compound, space group, case, theory, remark, result, experimental value
Pt2 Si2 Th1, I4/mmm, "ε_biax = -3.6% in the (100) plane, all other strains zero", r2SCAN meta-GGA, -, N(E) within ~0.2 eV of EF 0.416 states/eV per atom; strain energy per atom 67.17 meV atom⁻¹; direction-averaged in-plane stress σip (positive for tension) -18.27 GPa, -
ZrAs, P63/mmc, started as wurtzite, GGA-PBEsol, -, N(E) within ~0.2 eV of EF 0.705 states/eV per atom; average band velocity magnitude at EF 4.381 10⁵ m/s; ΔE (vs. P63/mmc phase) 372.4 meV atom⁻¹, -
Pb4 S3 Se1, Pmmm, (001) in-plane biaxial strain of -2.4%, r2SCAN meta-GGA, -, computed bandgap energy 0.3 eV, -
CsW2S6, Fd-3m, -, PET-MAD-S 1.6 (machine-learned potential), -, G_VRH 43.15 GPa; VRH-averaged elastic modulus E 108.9 GPa; C11 126.3 GPa; C12 51.47 GPa; C44 47.47 GPa, -
arsenic tritelluride, -, freestanding sheet, HSE06@PBE, -, computed lowest direct band-gap energy E_dir 1.246 eV, -
Sc, Fm-3m, -, GGA-PBE, -, N(E) within ~0.2 eV of EF 1.856 states/eV per atom; average band velocity magnitude at EF 2.666 10⁵ m/s, -
NbCoCu, Imma, -, PET-OMat-S (machine-learned potential), -, G_VRH 76.78 GPa; VRH-averaged elastic modulus E 201.5 GPa, -
Fe2CoNi, I-4m2, -, PET-OMat-S (machine-learned potential), -, C44 87.91 GPa; νH 0.382, -
Al2 Ca1 O6 Zr1, P4/mmm, -, GGA-PBEsol, without LO-TO splitting, highest phonon wavenumber at q = 0 (without LO–TO splitting) 826 cm-1, -
C1 Ge4 Hf2 Si3, R3m, -, GGA-PBE, -, E_form 0.2 eV atom⁻¹, -
Fe1 Pb2 Si2 Ta1, C2/m, -, r2SCAN meta-GGA, -, net magnetization 0.4 μB/atom, -
Co1 Ir1, R3̄m, under uniaxial strain of +1.2% in the [0001] direction, MACE-MPA-0 (machine-learned potential), -, volume 13 Å³ per atom, -
In4P2AsSb, P-42m, -, GFN1-xTB (tight binding), without LO-TO splitting, highest phonon wavenumber at q = 0 (without LO–TO splitting) 322 cm-1, -
caesium sulfide, P6₃/mmc, -, PET-MAD-S 1.6 (machine-learned potential), -, volume 38 Å³ per atom, Cs2S (Pnma): volume = 39.93 Å³/atom (diffraction)
Ge3 S1 Se1 Te1, Cm, -, GLLB-SC, -, computed bandgap energy 1.1 eV, -
cubic PTO, -, starting from the Pm-3m structure, GGA-PBEsol, -, Debye temperature derived from elastic moduli 497.5 K, "PbTiO3 (P4mm): Debye temperature = 337 K (polycrystal, calorimetric, specific heat)"
Ge5 Si4 Sn1, Cm, -, PET-OMat-S (machine-learned potential), -, lowest ω_opt(Γ) (< 0 if imaginary) 54.48 cm-1, -
SnZn3Hf4O12, Im-3, +2.4% uniaxial strain along [110], DFT-LDA, -, computed lowest direct band-gap energy E_dir 3.589 eV, -
Au1 Cu1 Sn2, P3̄m1, "uniaxially strained by +3.6% along [0001], zero transverse strain", GGA-PBEsol, -, mean NN distance 2.726 Å; shortest bond length from Cu to its first coordination sphere 2.713 Å; maximum distance from Cu to its first-shell neighbors 2.738 Å, -
Al2 S1 Se1, -, freestanding sheet, r2SCAN meta-GGA, -, ionization energy 6.2 eV, -
Ti2CSi, Pmmn, -, GGA-PBE, -, volume 13 Å³ per atom, -
protactinium tetrachloride, I4₁/amd, -, GGA-PBEsol, -, volume 26 Å³ per atom, volume = 26.25 Å³/atom (diffraction)
Mn1 Te2 Zn1, R3m, -, MACE-MPA-0 (machine-learned potential), not the ground state, ΔE (vs. P3̄m1 phase) -144.6 meV atom⁻¹, -
tetragonal SiS2, I-42d, +0.75% biaxial strain in the (001) plane, DFT-LDA, -, unit-cell edge length a 5.408 Å; lattice parameter c 8.574 Å; crystal density 2.443 g cm⁻³; mean NN distance 2.132 Å; shortest bond length from S to its first coordination sphere 2.132 Å; maximum distance from S to its first-shell neighbors 2.132 Å, "unstrained SiS2 (I-42d): a = 5.42, c = 8.718 Å (diffraction); unstrained SiS2 (Ibam): density = 2020 kg/m³, or 2.02 g/cm³ (298 K)"
Mo1 Ti1, Cmmm, under uniaxial strain of +1% in the [001] direction, GGA-PBE, -, N(E) within ~0.2 eV of EF 1.288 states/eV per atom; average band velocity magnitude at EF 4.202 10⁵ m/s; strain energy per atom 1.056 meV atom⁻¹; uniaxial stress σ (positive in tension) 1.299 GPa, -
C1 F1 K1 O3 Sr1, P6̄m2, (0001) in-plane biaxial strain of -2%, GGA-PBEsol, -, volume 15 Å³ per atom, "unstrained C1 F1 K1 O3 Sr1 (P-6m2): volume = 16.07 Å³/atom (293 K, diffraction)"
rutile NiF2, P42/mnm, -, r2SCAN meta-GGA, -, largest local spin magnetic moment μ_spin 1.739 Bohr magnetons, "ordered moment = 2 μB (rutile, for Ni)"
P1 Pb1 S3, -, "freestanding sheet, in-plane εxx = εyy = +2%", GGA-PBE, -, strain energy per atom 3.551 meV atom⁻¹; mean normal membrane stress (tension positive) 0.758 N/m, -
Al2 As1 P1, P3m1, -, r2SCAN meta-GGA, doubtful, CBM effective mass 0.32 m_0, -
tin monoselenide, -, freestanding sheet, HSE06 hybrid DFT, "doubtful: the k-points may have missed a band edge, or a crossing of bands", computed lowest direct band-gap energy E_dir 1.166 eV, -
ZrCd2, Fd-3m, -, PET-OMat-S (machine-learned potential), -, volume 22 Å³ per atom, -
In1 Ni2 O6 Sb1, R3, -, GGA-PBEsol, -, net magnetization 0.0 μB/atom, -